Calculated properties

- ordered Sn$_{0.375}$Ge$_{0.625}$ (P$\bar{4}$m2), +1.5% (110) biaxial strain: DFT (PBEsol) volume per atom 27.6 Å^3/atom
- YBrCl$_2$ (P1): r2SCAN+D3(BJ) volume per atom 32.0 Å^3/atom
- Ca$_2$CdO$_3$ (P$\bar{3}$m1): DFT (r2SCAN) volume per atom 13.5 Å^3/atom
- ScNi$_4$Ag (F$\bar{4}$3m): PBEsol+U volume per atom 12.7 Å^3/atom
- Cu$_2$GeS$_2$Se (Imm2), -0.5% (001) biaxial strain: DFT (PBEsol) volume per atom 18.9 Å^3/atom
- NbW$_2$Mo$_3$ (Amm2): DFT (PBEsol) volume per atom 15.8 Å^3/atom
- C$_7$Ge$_4$Si (P3m1): PET-OMat-S (machine-learned potential) volume per atom 11.3 Å^3/atom
- rock-salt ZnO (Fm-3m), -0.75% uniaxial strain along [001]: DFT (r2SCAN) volume per atom 9.8 Å^3/atom [experimental value: unstrained ZnO (P63mc): volume 11.90 Å³/atom (293 K, diffraction)]